First-principles data

Q: What does r²SCAN+rVV10 give for monoclinic BiSbF8 (space group P2_1/m)?
A: The bulk over shear modulus is 2.40, the longitudinal sound speed is 3.23 km/s, the transverse sound speed is 1.67 km/s, the mean sound speed is 1.87 km/s, the Debye temperature is 230 K and the minimum lattice thermal conductivity is 0.62 W/(m K).

Q: What does r2SCAN give for monoclinic LiN3 (space group C2/m)?
A: The bulk over shear modulus is 2.31, the longitudinal sound speed is 5.73 km/s, the transverse sound speed is 3.00 km/s, the mean sound speed is 3.36 km/s, the Debye temperature is 454 K and the minimum lattice thermal conductivity is 1.3 W/(m K).

Task: estimate the r2SCAN result for CuPdIrS4 (space group Imma) (remark: metallic, and in good metals electrons carry most of the heat).
Answer: bulk over shear modulus 2.42, longitudinal sound speed 5.12 km/s, transverse sound speed 2.65 km/s, mean sound speed 2.96 km/s, Debye temperature 341 K and minimum lattice thermal conductivity 0.87 W/(m K)

Q: What does r²SCAN+rVV10 give for monoclinic GaSe2 (space group Pm)?
A: The bulk over shear modulus is 2.27, the longitudinal sound speed is 2.81 km/s, the transverse sound speed is 1.48 km/s, the mean sound speed is 1.66 km/s, the Debye temperature is 168 K and the minimum lattice thermal conductivity is 0.37 W/(m K).

Task: estimate the r²SCAN+rVV10 result for Ta2CSe2 (space group P-3m1) (remark: metallic, and in good metals electrons carry most of the heat).
Answer: bulk over shear modulus 1.40, longitudinal sound speed 3.74 km/s, transverse sound speed 2.26 km/s, mean sound speed 2.50 km/s, Debye temperature 288 K and minimum lattice thermal conductivity 0.69 W/(m K)

Task: estimate the r2SCAN result for monoclinic YMg11Al (space group C2/m) (remark: metallic, and in good metals electrons carry most of the heat).
Answer: bulk over shear modulus 1.32, longitudinal sound speed 6.43 km/s, transverse sound speed 3.95 km/s, mean sound speed 4.36 km/s, Debye temperature 458 K and minimum lattice thermal conductivity 0.99 W/(m K)

Task: estimate the r2SCAN result for tetragonal SrCu2BS4 (space group I-42m) (remark: metallic, and in good metals electrons carry most of the heat).
Answer: bulk over shear modulus 2.14, longitudinal sound speed 5.51 km/s, transverse sound speed 2.96 km/s, mean sound speed 3.30 km/s, Debye temperature 378 K and minimum lattice thermal conductivity 0.94 W/(m K)

Task: estimate the r²SCAN+rVV10 result for BaSrCdSb2 (space group Cmc21).
Answer: bulk over shear modulus 1.66, longitudinal sound speed 3.38 km/s, transverse sound speed 1.96 km/s, mean sound speed 2.17 km/s, Debye temperature 198 K and minimum lattice thermal conductivity 0.38 W/(m K)

Task: estimate the r2SCAN result for HoOCl (space group P4/nmm).
Answer: bulk over shear modulus 2.04, longitudinal sound speed 4.25 km/s, transverse sound speed 2.31 km/s, mean sound speed 2.58 km/s, Debye temperature 302 K and minimum lattice thermal conductivity 0.76 W/(m K)

Task: estimate the r²SCAN+rVV10 result for rhombohedral Hf3SbS8 (space group R-3m) (remark: metallic, and in good metals electrons carry most of the heat).
Answer: bulk over shear modulus 1.72, longitudinal sound speed 3.46 km/s, transverse sound speed 1.98 km/s, mean sound speed 2.20 km/s, Debye temperature 230 K and minimum lattice thermal conductivity 0.51 W/(m K)

Task: estimate the r2SCAN result for tetragonal GaN (space group P4_2/mnm).
Answer: bulk over shear modulus 1.96, longitudinal sound speed 7.28 km/s, transverse sound speed 4.01 km/s, mean sound speed 4.47 km/s, Debye temperature 583 K and minimum lattice thermal conductivity 1.6 W/(m K)
Experimentally, GaN (P63mc) has a transverse speed of sound of 4.44 km/s (from the single-crystal elastic constants), a mean speed of sound of 4.939 km/s (single crystal, average of measured single-crystal elastic constants) and a Debye temperature of 600 K (298 K). Experimentally, GaN (wurtzite, P63mc) has a longitudinal speed of sound of 8 km/s.

Task: estimate the r2SCAN result for wurtz-stannite Li2CdGeO4.
Answer: bulk over shear modulus 2.24, longitudinal sound speed 5.32 km/s, transverse sound speed 2.81 km/s, mean sound speed 3.14 km/s, Debye temperature 414 K and minimum lattice thermal conductivity 1.2 W/(m K)

Task: estimate the r2SCAN result for orthorhombic Tl2Ba2CuO6 (space group Cmce).
Answer: bulk over shear modulus 1.94, longitudinal sound speed 4.06 km/s, transverse sound speed 2.25 km/s, mean sound speed 2.50 km/s, Debye temperature 295 K and minimum lattice thermal conductivity 0.75 W/(m K)
Measurements on Tl2Ba2CuO6 (phase not stated) find a Debye temperature of 240 K (calorimetric).

Q: What does r2SCAN give for orthorhombic LaIn5 (space group Immm) (remark: metallic, and in good metals electrons carry most of the heat)?
A: The bulk over shear modulus is 2.25, the longitudinal sound speed is 3.32 km/s, the transverse sound speed is 1.76 km/s, the mean sound speed is 1.96 km/s, the Debye temperature is 195 K and the minimum lattice thermal conductivity is 0.43 W/(m K).

Task: estimate the r2SCAN result for HfMoCr (space group Imma) (remark: metallic, and in good metals electrons carry most of the heat).
Answer: bulk over shear modulus 2.50, longitudinal sound speed 4.67 km/s, transverse sound speed 2.39 km/s, mean sound speed 2.67 km/s, Debye temperature 311 K and minimum lattice thermal conductivity 0.80 W/(m K)

Task: estimate the r²SCAN+rVV10 result for Sr2Ga (space group C2/m) (remark: metallic, and in good metals electrons carry most of the heat).
Answer: bulk over shear modulus 1.57, longitudinal sound speed 3.28 km/s, transverse sound speed 1.92 km/s, mean sound speed 2.13 km/s, Debye temperature 186 K and minimum lattice thermal conductivity 0.34 W/(m K)

Task: estimate the r²SCAN+U result for orthorhombic Sr3Mo2O7 (space group Immm) (remark: metallic, and in good metals electrons carry most of the heat).
Answer: bulk over shear modulus 1.97, longitudinal sound speed 6.74 km/s, transverse sound speed 3.71 km/s, mean sound speed 4.14 km/s, Debye temperature 514 K and minimum lattice thermal conductivity 1.4 W/(m K)

Task: estimate the r2SCAN result for hexagonal Sc3Ni11Si4 (space group P6_3/mmc) (remark: metallic, and in good metals electrons carry most of the heat).
Answer: bulk over shear modulus 2.29, longitudinal sound speed 6.48 km/s, transverse sound speed 3.40 km/s, mean sound speed 3.81 km/s, Debye temperature 490 K and minimum lattice thermal conductivity 1.4 W/(m K)

Task: estimate the r2SCAN result for rhombohedral Y8Ge3PS4 (space group R-3m) (remark: metallic, and in good metals electrons carry most of the heat).
Answer: bulk over shear modulus 1.45, longitudinal sound speed 5.60 km/s, transverse sound speed 3.36 km/s, mean sound speed 3.72 km/s, Debye temperature 388 K and minimum lattice thermal conductivity 0.84 W/(m K)

Q: What does r2SCAN give for V2CrFe (space group P4/mmm) (remark: metallic, and in good metals electrons carry most of the heat)?
A: The bulk over shear modulus is 1.19, the longitudinal sound speed is 5.94 km/s, the transverse sound speed is 3.74 km/s, the mean sound speed is 4.12 km/s, the Debye temperature is 526 K and the minimum lattice thermal conductivity is 1.4 W/(m K).

Q: What does r²SCAN+rVV10 give for monoclinic Ni2VS3 (space group P2_1/m) (remark: metallic, and in good metals electrons carry most of the heat)?
A: The bulk over shear modulus is 1.67, the longitudinal sound speed is 4.17 km/s, the transverse sound speed is 2.41 km/s, the mean sound speed is 2.67 km/s, the Debye temperature is 315 K and the minimum lattice thermal conductivity is 0.78 W/(m K).

Q: What does r²SCAN+rVV10 give for monoclinic Y4SnSbSe2 (space group P2/m) (remark: metallic, and in good metals electrons carry most of the heat)?
A: The bulk over shear modulus is 1.60, the longitudinal sound speed is 4.65 km/s, the transverse sound speed is 2.72 km/s, the mean sound speed is 3.01 km/s, the Debye temperature is 300 K and the minimum lattice thermal conductivity is 0.63 W/(m K).

Task: estimate the r2SCAN result for LiFeAs (space group P4/nmm).
Answer: bulk over shear modulus 1.42, longitudinal sound speed 4.52 km/s, transverse sound speed 2.72 km/s, mean sound speed 3.01 km/s, Debye temperature 358 K and minimum lattice thermal conductivity 0.88 W/(m K)
In experiments on LiFeAs (P4/nmm), the Debye temperature is 310 K (single crystal, calorimetric, T^3 term of normal-state heat capacity in 9 T).

Task: estimate the r2SCAN result for trigonal TmH3 (space group P-3c1).
Answer: bulk over shear modulus 1.40, longitudinal sound speed 4.67 km/s, transverse sound speed 2.82 km/s, mean sound speed 3.12 km/s, Debye temperature 449 K and minimum lattice thermal conductivity 1.3 W/(m K)

Q: What does r²SCAN+rVV10 give for monoclinic HfSnSe3 (space group P2_1/m)?
A: The bulk over shear modulus is 1.91, the longitudinal sound speed is 2.83 km/s, the transverse sound speed is 1.57 km/s, the mean sound speed is 1.75 km/s, the Debye temperature is 174 K and the minimum lattice thermal conductivity is 0.37 W/(m K).

Task: estimate the r2SCAN result for trigonal BiAlTeO6 (space group P-31c).
Answer: bulk over shear modulus 2.00, longitudinal sound speed 6.17 km/s, transverse sound speed 3.38 km/s, mean sound speed 3.76 km/s, Debye temperature 484 K and minimum lattice thermal conductivity 1.3 W/(m K)

Q: What does r2SCAN give for orthorhombic DySnGe (space group Cmcm) (remark: metallic, and in good metals electrons carry most of the heat)?
A: The bulk over shear modulus is 1.58, the longitudinal sound speed is 4.01 km/s, the transverse sound speed is 2.35 km/s, the mean sound speed is 2.60 km/s, the Debye temperature is 270 K and the minimum lattice thermal conductivity is 0.59 W/(m K).

Task: estimate the r2SCAN result for Lu2Si2O7 (space group P21/c).
Answer: bulk over shear modulus 2.07, longitudinal sound speed 6.32 km/s, transverse sound speed 3.43 km/s, mean sound speed 3.82 km/s, Debye temperature 492 K and minimum lattice thermal conductivity 1.4 W/(m K)

Task: estimate the r2SCAN result for trigonal Ta3Fe7NiPt (space group P3m1) (remark: metallic, and in good metals electrons carry most of the heat).
Answer: bulk over shear modulus 2.14, longitudinal sound speed 4.85 km/s, transverse sound speed 2.60 km/s, mean sound speed 2.91 km/s, Debye temperature 367 K and minimum lattice thermal conductivity 1.0 W/(m K)

Q: What does r2SCAN give for tetragonal Ni8Cu (space group I4/mmm) (remark: metallic, and in good metals electrons carry most of the heat)?
A: The bulk over shear modulus is 2.23, the longitudinal sound speed is 6.05 km/s, the transverse sound speed is 3.20 km/s, the mean sound speed is 3.58 km/s, the Debye temperature is 485 K and the minimum lattice thermal conductivity is 1.4 W/(m K).

Q: What does r2SCAN give for Ta2Nb3W2 (space group C2/m) (remark: metallic, and in good metals electrons carry most of the heat)?
A: The bulk over shear modulus is 3.86, the longitudinal sound speed is 4.59 km/s, the transverse sound speed is 2.01 km/s, the mean sound speed is 2.27 km/s, the Debye temperature is 261 K and the minimum lattice thermal conductivity is 0.72 W/(m K).

Task: estimate the r2SCAN result for Y4AsP2Se (space group P2/m) (remark: metallic, and in good metals electrons carry most of the heat).
Answer: bulk over shear modulus 1.44, longitudinal sound speed 5.78 km/s, transverse sound speed 3.48 km/s, mean sound speed 3.84 km/s, Debye temperature 399 K and minimum lattice thermal conductivity 0.86 W/(m K)